DFT results

[GGA-PBEsol] MnP-type WP in Pnma, (100) surface, 11.4 Å film: surface energy per unit area = 2.51 J m-2
[PW91] Cu2Sb-type AlMnGe(001) surface, 5.8 Å thick layer: computed E_gap = 0.00 eV [experiment: bulk AlMnGe (P4/nmm): band gap = 0 eV (metallic, no gap)]
[GGA-PBEsol] Sn₂Hf₂SeS₇ in P1, No. 1 (remark: doubtful: the gap is so narrow that the bands may be inverted): hole effective mass (harmonic mean over directions) = 0.445 mₑ
[LDA+SOC] CsGeI₃ in R3m, No. 160: hole effective mass (harmonic mean over directions) = 0.170 mₑ
[PET-OMat-S (machine-learned potential)] Cd₂ZnMg₃Te₆ in P31m, No. 157: formation enthalpy = -0.67 eV atom⁻¹
[GGA-PBE] CdI2-type PtSe₂, point defect I_Se, sublattice concentration 1/18 (remark: doubtful: it includes the strain energy of another functional's geometry): substitution energy = 0.86 eV
[PET-MAD-S 1.6 (machine-learned potential)] AlMo₃C₂ in P6₃/mmc, No. 194: second-order elastic constant C44 = 116.8 GPa, Hill-averaged Poisson ratio = 0.308
[GGA-PBE] Ti₃CN₂ in P-3m1, No. 164, neutral point defect V_Ti (next to 6 N), 24-atom supercell, elemental reference states: E_f = 3.96 eV
[GGA-PBEsol] ordered W₀.₅Mo₀.₅O₃ in P4cc, No. 103, vanadium dopant on a tungsten site, sublattice concentration 1/4 (remark: doubtful: the moment doesn't fit the electron count, so bands are partly filled on this k-mesh): net spin magnetic moment per cell = 0.633 μ_B, largest single-site spin moment (m_max) = 0.091 μ_B
[rigid-ion Morse (force field)] B-type Sc₂O₃(100) surface in C2/m, No. 12, 10.8 Å thick layer: surface energy per unit area = 1.44 J m-2
[GGA-PBE] ZnGaInO₄ in R3m, No. 160, point defect H_O (next to 3 In and 1 Zn), sublattice concentration 1/16: substitution energy = 4.26 eV
[r²SCAN] CuInSn2O6 in R3: N(E) within ~0.4 eV of E_F = 0.131 states/eV per atom